Computed values

Compound & Symmetry & System & measured & Method & Remark & Result \\
\hline
ordered Sc0.875Ga0.125N & C2/m & - & - & r²SCAN & doubtful: it includes the strain energy of another functional's geometry & enthalpy of formation -1.92 eV atom⁻¹ \\
O6 Te1 Zn3 & R3 & -1.2% biaxial strain in the (0001) plane & unstrained O6 Te1 Zn3 (C2/c): volume 11.32 Å³/atom (293 K, diffraction) & SevenNet-l3i5 (machine-learned potential) & - & mean atomic volume 11.1 Å³ per atom \\
D022 VPd3 & - & -2.4% biaxial strain in the (001) plane & unstrained VPd3 (I4/mmm): volume 14.34 Å³/atom (diffraction) & PBEsol & - & mean atomic volume 13.7 Å³ per atom \\
S1 Se1 W1 & - & two-dimensional structure & - & r²SCAN & doubtful & ionization potential 5.98 eV \\
N1 Y1 & P-6m2 & - & N1 Y1 (Fm-3m): volume 14.65 Å³/atom (diffraction) & PET-OMAD-S (machine-learned potential) & - & mean atomic volume 14.4 Å³ per atom \\
Cd1 Ge4 O10 Zn1 & Amm2 & - & - & LDA & - & electron effective mass m* 0.21 m_0 \\
Ag1 Pt2 Zn1 & P4/mmm & -1% biaxial strain in the (001) plane & - & MACE-MPA-0 (machine-learned potential) & - & energy relative to the unstrained structure 1.635 meV atom⁻¹; average in-plane stress (σxx + σyy)/2 (tensile > 0) -1.706 GPa \\
Hf1 N3 Zr2 & P-6m2 & +0.5% biaxial strain in the (0001) plane & - & RPBE & - & density of states N(E) averaged over approximately EF ± 0.4 eV 0.248 states/eV per atom \\
HfMnP & P4/nmm & - & - & PBE & - & enthalpy of formation -0.99 eV atom⁻¹ \\
Co1 Ni1 Si4 & P4/mmm & -1.2% biaxial strain in the (001) plane & - & revPBE & - & density of states N(E) averaged over approximately EF ± 0.2 eV 0.196 states/eV per atom; energy relative to the unstrained structure 2.441 meV atom⁻¹; average in-plane stress (σxx + σyy)/2 (tensile > 0) -2.522 GPa \\
ordered W0.25Mo0.75Te2 & Pmm2 & - & - & rev-vdW-DF2 & doubtful & electron effective mass m* 0.48 m_0 \\
GaAlO3 & R3 & - & - & PBEsol & - & cell length a 4.890 angstrom; cell length c 26.48 angstrom; ρ_calc 5.258 g/cm3; mean NN distance 1.887 angstrom; smallest separation between any gallium atom and another atom 1.902 angstrom \\
Ga1 Sb1 & - & at 2 GPa & Ga1 Sb1 (zinc-blende, F-43m) at ambient pressure: band gap 0.68 eV (direct) & LDA & - & theoretical lowest direct bandgap 0.380 eV \\
Y3Sc2GaN6 & P3m1 & - & - & PBE & - & mean atomic volume 12.8 Å³ per atom \\
ordered Sc0.8Al0.2N & R-3m & - & - & MACE-MPA-0 (machine-learned potential) & - & mean atomic volume 10.9 Å³ per atom \\
tetragonal ZnF2 & - & +3% uniaxial strain along [001] & unstrained ZnF2 (P42/mnm): band gap 7.0 eV & GW (G0W0 from PBE) & - & theoretical lowest direct bandgap 6.865 eV \\
Cu1 Ir1 Ni2 & I4/mmm & - & - & PBE & - & ρ_calc 12.76 g/cm3; mean NN distance 2.558 angstrom; cell length a 7.336 angstrom; cell length c 7.219 angstrom \\
Ge3 Si4 Sn5 & P3m1 & -1.5% uniaxial strain along [1-100] & - & PET-OMat-S (machine-learned potential) & - & energy relative to the unstrained structure 1.563 meV atom⁻¹; uniaxial stress (tension positive) -1.192 GPa \\
O5 Ti1 W1 & Pmc21 & - & - & PBEsol & doubtful & hole eff. mass (directional harmonic avg.) 3.858 m_0 \\
Ba2 Cd1 Ge1 O5 & Pmm2 & - & - & r²SCAN & - & enthalpy of formation -2.06 eV atom⁻¹ \\
ordered W0.25Mo0.75S2 & Pmm2 & +3% biaxial strain in the (010) plane & - & r2SCAN+rVV10 & - & largest Mo–ligand distance in the first coordination shell 2.439 angstrom; (010) out-of-plane strain -1.204 % \\
In3NAs2 & P3m1 & - & - & PET-MAD-S 1.6 (machine-learned potential) & - & enthalpy of formation -0.08 eV atom⁻¹ \\
Ba1 K1 Nb1 O6 Zr1 & F-43m & +1.6% biaxial strain in the (001) plane, other dimensions held & - & SCAN & doubtful & hole eff. mass (directional harmonic avg.) 1.438 m_0 \\
Mo1 S1 Se1 & P-6m2 & - & - & GFN1-xTB (tight binding) & doubtful: it relaxed to a cell whose proportions differ from the given one's by over 8% & lowest optical phonon frequency at Γ (imaginary shown as negative) 19.42 cm⁻¹ \\
Ba2 Cu3 O8 Y1 & P4/mmm & +0.75% biaxial strain in the (100) plane & - & PET-OMat-S (machine-learned potential) & - & mean atomic volume 12.9 Å³ per atom \\
Ag1 Co1 Zn2 & P4/mmm & +0.5% biaxial strain in the (001) plane & - & PBE & - & cell length a 2.879 angstrom; cell length c 6.748 angstrom; ρ_calc 8.836 g/cm3; mean NN distance 2.572 angstrom; shortest Zn–neighbor distance in the first coordination shell 2.493 angstrom; largest Zn–ligand distance in the first coordination shell 2.880 angstrom \\
S2 Se1 Sn4 Te1 & Pmm2 & - & - & rev-vdW-DF2 & doubtful: the gap is so narrow that the bands may be inverted & electron effective mass m* 0.20 m_0 \\
Co2 Pd1 Ru1 Si8 & Pmmm & - & - & PBEsol & - & density of states N(E) averaged over approximately EF ± 0.4 eV 0.323 states/eV per atom \\
Se2 W1 & - & two-dimensional structure, +0.5% biaxial strain in its plane & - & r²SCAN & - & mean NN distance 2.537 angstrom; thickness t measured between outermost atomic centres 3.310 angstrom; shortest Se–neighbor distance in the first coordination shell 2.537 angstrom; largest Se–ligand distance in the first coordination shell 2.537 angstrom \\
CuInSSe & Pmm2 & - & - & PBEsol & - & cell length a 3.992 angstrom; b-axis length 4.006 angstrom; cell length c 5.605 angstrom; ρ_calc 5.361 g/cm3; mean NN distance 2.371 angstrom; shortest Se–neighbor distance in the first coordination shell 2.415 angstrom \\
Nb3 O8 W1 & Immm & -1.5% uniaxial strain along [010] & - & PBEsol & - & cell length a 5.708 angstrom; b-axis length 6.862 angstrom; cell length c 6.978 angstrom; ρ_calc 7.175 g/cm3; mean NN distance 1.989 angstrom; shortest Nb–neighbor distance in the first coordination shell 1.975 angstrom \\
Ba1 Be1 Te2 & R-3m & - & - & MACE-MPA-0 (machine-learned potential) & doubtful: the cell is unstable against strain in DFT & stiffness matrix element C11 33.65 GPa; stiffness matrix element C12 49.41 GPa; stiffness matrix element C13 30.07 GPa; stiffness matrix element C33 96.55 GPa; stiffness matrix element C44 11.16 GPa \\